- trigonal Cd3Hg2Zn3S8 (P3m1), under 1.5 GPa pressure: r2SCAN average volume per atom 22.8 Å^3/atom
- rhombohedral tungsten disulfide, +2.4% shear deformation between [11-20] and [1-100]: GFN1-xTB (tight binding) strain energy 2.559 meV/atom, stress in shear 2.014 GPa
- NbVO5 (P4/nmm), at 9 GPa: HSE06 average volume per atom 12.4 Å^3/atom
- delafossite ScCuO2 (R-3m): LDA (remark: without LO-TO splitting) highest optical phonon frequency at Γ 719 cm⁻¹
- orthorhombic Cs3TaTe2Po2 (Fmm2): r2SCAN (remark: without LO-TO splitting) highest optical phonon frequency at Γ 218 cm⁻¹
- hexagonal Hg3SeTe2 (P63mc): PET-MAD-S 1.6 (machine-learned potential) average volume per atom 33.6 Å^3/atom
- delafossite silver indium oxide (R-3m), under uniaxial strain of -2% in the [11-20] direction: HSE06 unit-cell edge length c 18.96 Å, volumetric mass density 7.214 g/cc, avg. NN distance rNN 2.104 Å, minimum distance from O to its nearest neighbors 2.084 Å, maximum distance from O to its first-shell neighbors 2.190 Å, strain averaged over the two transverse directions 0.499 % [lab value: unstrained AgInO2 (3-layer polytype, R-3m): a = 3.276, c = 18.875 Å (powder X-ray diffraction)]
- YCu2Si2 (I4/mmm): PET-OMat-S (machine-learned potential) lowest q = 0 optical phonon frequency ν_opt (minus sign if imaginary) 117.8 cm⁻¹
- tetragonal FeCo2PdN (P4/mmm), +3.38% shear deformation between [110] and [001]: LDA+SOC density of electronic states g(E) within roughly 0.2 eV on either side of the Fermi level 1.102 states/eV per atom, largest local spin magnetic moment μ_spin 2.572 μB, maximum on-site orbital magnetic moment (absolute value) 0.064 μB
- Sr2ZnGe3 (Cm): LDA density of electronic states g(E) within roughly 0.2 eV on either side of the Fermi level 0.210 states/eV per atom
- cubic MgRhPtAl (F-43m): PBEsol lowest q = 0 optical phonon frequency ν_opt (minus sign if imaginary) 152.6 cm⁻¹
- tetragonal MoPt4 (I4/m), +1% biaxial (001) strain at constant perpendicular cell length: MEAM (force field) (remark: without LO-TO splitting) highest optical phonon frequency at Γ 171 cm⁻¹
- VTiSi2C4 (P3m1), on the lattice of WTiSi2C4: r2SCAN avg. NN distance rNN 1.932 Å, average distance from the V site to its 4 nearest neighbors 1.969 Å
- trigonal Be4Zn4S7Se (P3m1): MN15 computed E_gap 5.25 eV
- RuCuBi2O6 (R3): AM05 (remark: not the ground state; doubtful: this method may have relaxed the cell to another structure than the given one) average volume per atom 12.5 Å^3/atom
- hexagonal W2P3 (P-6m2): HSE06 lowest q = 0 optical phonon frequency ν_opt (minus sign if imaginary) 117.1 cm⁻¹
- monoclinic SrCaCd4O6 (C2): HSE06 mean interatomic distance between calcium and its 6 nearest neighbouring atoms 2.386 Å, mean interatomic distance between cadmium and its 6 nearest neighbouring atoms 2.380 Å
- tetragonal ZnInGaTe4 (I-4): rev-vdW-DF2 highest Gamma-point phonon wavenumber of the calculated cell 177.5 cm⁻¹
- Ge2AlTaO6 (Pmm2): HISS effective mass of electrons 0.40 m_e
- Fe2CoGe (P4/mmm), +1% biaxial strain in the (100) plane: PET-OMat-S (machine-learned potential) lowest q = 0 optical phonon frequency ν_opt (minus sign if imaginary) 140.9 cm⁻¹
- orthorhombic Ti2VSi3 (Amm2): TASK density of electronic states g(E) within roughly 0.2 eV on either side of the Fermi level 0.499 states/eV per atom
- Mg3Zn3GeO8 (C2/m): r2SCAN volumetric mass density 5.181 g/cc, avg. NN distance rNN 2.012 Å, lattice parameter along the a axis 8.436 Å, length of lattice vector b 8.451 Å, unit-cell edge length c 5.965 Å, β angle of the conventional unit cell 134.9 deg
- monoclinic calcium hexafluorozirconate (C2/m), cell parameters taken from CaTiF6: HSE06 computed E_gap 9.46 eV
- cubic Sr8IrRu3 (Pm-3m): r2SCAN (remark: doubtful: the cell and its end members may not have kept one structure) alloy formation enthalpy from the Fm-3m parent compounds Sr2Ir and Sr2Ru -9.839 meV/atom
- LaZr3 (P-6m2): PBEsol direction-averaged ρλ 13.37 10⁻¹⁶ Ω m², basal-plane resistivity scaling figure of merit (ρ0λ) 13.06 10⁻¹⁶ Ω m², ρλ product along [001] 14.03 10⁻¹⁶ Ω m², VRH Poisson's ratio 0.345, polycrystalline P-wave velocity 3.852 km s⁻¹, polycrystalline shear wave velocity 1.875 km s⁻¹
- HfPt2O6 (P-31m): SCAN formation energy -1.75 eV/atom
- cubic Ti2PdAu (Fm-3m): PET-OMat-S (machine-learned potential) formation energy -0.40 eV/atom
- trigonal Co2AlSi2 (P-3m1), +2% biaxial strain parallel to (0001): PBEsol (remark: without LO-TO splitting) highest optical phonon frequency at Γ 445 cm⁻¹
- Cu3Au-type PtNi3: HSE06 net spin moment 0.72 μB per atom [lab value: saturation moment per atom = 0.415 μB (Cu3Au type, 0 K, ordered state)]
- In4As3Bi (P-43m): r2SCAN formation energy -0.28 eV/atom
- Ca2MgAl3 (R-3m): r2SCAN average volume per atom 22.7 Å^3/atom
- rhombohedral Ag2SrSnCl6 (R3): r2SCAN lowest q = 0 optical phonon frequency ν_opt (minus sign if imaginary) 44.01 cm⁻¹, average ε∞ 3.594, n∞ (orientational average) 1.896, extraordinary minus ordinary refractive index -0.040